Calculated properties

Within DFT (r2SCAN), triclinic Mg$_{2}$Zn$_{3}$CdS$_{2}$Se$_{4}$ (P1) (-4.5% biaxial strain in the (100) plane) is found to have an elastic strain energy of 35.27 meV atom⁻¹ and a mean in-plane stress (negative in compression) of -5.529 GPa.
LaHfNi2Ge2 (P-3m1) (on the lattice of LaTiNi2Ge2) was studied in HSEsol+SOC, where its computed E$_{gap}$ equals 0.00 eV.
tetragonal Li$_{5}$PTe (P4/mmm) was studied in hybrid DFT (HSE06), where its computed E$_{gap}$ equals 1.72 eV.
Within SevenNet-l3i5 (machine-learned potential), rhombohedral SrCd$_{2}$As$_{2}$O$_{8}$ (R$\bar{3}$) is found to have a shear modulus (VRH average) of 12.96 GPa, a Hill Young's modulus E$_{H}$ of 36.50 GPa, a C$_{11}$ of 124.3 GPa, a C$_{12}$ of 84.09 GPa, a C$_{13}$ of 53.17 GPa and a C$_{33}$ of 56.60 GPa.
chalcopyrite CuBSe$_{2}$ (I$\bar{4}$2d) was studied in SOGGA11, where its E$_{form}$ equals -0.06 eV atom⁻¹.
orthorhombic BeHgZnSe$_{3}$ (Imm2) (on the lattice of BeHgZnS3) was studied in PET-OMat-S (machine-learned potential), where its lowest optical phonon frequency at Γ (imaginary shown as negative) equals -37.29 cm-1.
Cd2Hg4Se3S3 (P1) was studied in Stillinger-Weber (force field), where its transverse sound velocity v$_{t}$ of the polycrystalline aggregate equals 1.901 km s⁻¹ and its θ$_{D}$ from elastic constants equals 212.4 K.
tetragonal AlBP$_{2}$ (P$\bar{4}$m2) (-1% biaxial strain in the (001) plane) was studied in DFT (PBEsol), where its computed E$_{gap}$ equals 0.36 eV.
Within DFT (r2SCAN), cubic YbNi$_{4}$Cd (F$\bar{4}$3m) (remark: doubtful: two programs disagree under PBEsol) is found to have a density of states within about 0.2 eV of the Fermi energy of 2.716 states/eV per atom.
tetragonal EuTi$_{2}$Ir$_{2}$ (I4/mmm) (on the lattice of CaTi2Ir2) was studied in hybrid DFT (HSE06), where its density of states within about 0.2 eV of the Fermi energy equals 0.594 states/eV per atom, its spin polarization near E$_{F}$ equals 43.39 % and its largest on-site spin moment equals 6.952 μ_B.
Within DFT (PBEsol), rhombohedral In$_{2}$Ga$_{2}$AlN$_{5}$ (R3m) is found to have an E$_{form}$ of -0.43 eV atom⁻¹.
Within DFT (r2SCAN), monoclinic In$_{2}$Ge$_{2}$O$_{7}$ (C2/m) (at 12 GPa) is found to have an a-axis lattice constant of 6.606 angstrom, a b lattice parameter of 8.405 angstrom, a lattice parameter c of 4.841 angstrom, a crystal density of 6.122 g/cm³, an average nearest-neighbor distance of 1.788 angstrom and an average In-site bond length (6 nearest neighbors) of 2.129 angstrom. In experiments on In2Ge2O7 (C2/m), a = 6.647, b = 8.773, c = 4.918 Å (300 K, X-ray diffraction, on the paper's own axes).
Within r2SCAN-L, LaAl2Si2 (P-3m1) (on the lattice of MgAl2Si2) is found to have a density of states within about 0.2 eV of the Fermi energy of 0.338 states/eV per atom.
Within rVV10, orthorhombic GeClBr (Pnma) is found to have a lowest optical phonon frequency at Γ (imaginary shown as negative) of 26.65 cm-1.
rhombohedral ordered Mo$_{0.5}$W$_{1.5}$O$_{3}$ (R3) was studied in vdW-DF2 (remark: doubtful: it includes the strain energy of another functional's geometry), where its E$_{form}$ equals -1.89 eV atom⁻¹.
tetragonal KHBr$_{2}$ (I4/mcm) was studied in HISS, where its computed lowest direct bandgap equals 6.146 eV.
Within DFT (r2SCAN), rhombohedral CoPdGe$_{2}$Si$_{2}$ (R$\bar{3}$m) is found to have an ab-plane electron-phonon resistivity at 300 K of 18.79 micro-ohm cm, a phonon-limited resistivity along the c axis at 300 K of 49.92 micro-ohm cm, a dimensionless electron–phonon coupling λ$_{el}$-ph of 0.423 and an electron MFP at 300 K of 8.044 nm.
Within PET-OMat-S (machine-learned potential), tetragonal Ba$_{2}$Sb (I4/mmm) (-0.5% uniaxial strain along [110]) is found to have an elastic strain energy of 0.119 meV atom⁻¹ and an axial stress under uniaxial loading (tensile positive) of -0.177 GPa.
Within hybrid DFT (HSE06), HgZnTe2 (I-42d) is found to have an E$_{form}$ of -0.44 eV atom⁻¹.
Within DFT (r2SCAN), Ag2SnSSe2 (Cmc21) (remark: doubtful: the gap is so narrow that the bands may be inverted) is found to have a m$_{e}$* of 0.07 m0.
Within WC, tetragonal CoNi$_{2}$MgC (P4/mmm) is found to have a density of states within about 0.4 eV of the Fermi energy of 0.653 states/eV per atom.
Ba2SeH2 (P-3m1) was studied in r2SCAN+D4, where its lowest optical phonon frequency at Γ (imaginary shown as negative) equals 71.63 cm-1, its average electronic part of the relative permittivity equals 4.069, its polarization-averaged long-wavelength refractive index equals 2.017 and its birefringence n$_{∥}$ − n$_{⊥}$ relative to the optic axis equals -0.005.
cubic SrPbAlNbO$_{6}$ (F$\bar{4}$3m) was studied in WC (remark: doubtful: it includes the strain energy of another functional's geometry), where its E$_{form}$ equals -2.66 eV atom⁻¹.
beta-Zn$_{2}$P$_{2}$O$_{7}$ was studied in DFT (PBEsol), where its computed lowest direct bandgap equals 4.342 eV.